DFT results

PBE gives matlockite-type BaFCl (P4/nmm) a volume per atom of 24.2 A^3/atom. Experiment gives it a volume of 23.56 Å³/atom (diffraction).

PBE gives the (100) surface of germanium diselenide (Fdd2) (12.7 Å film) an average nearest-neighbor distance of 2.374 Å, a film thickness measured between the outermost atomic centers of 11.62 Å and a smallest interatomic separation of 2.282 Å.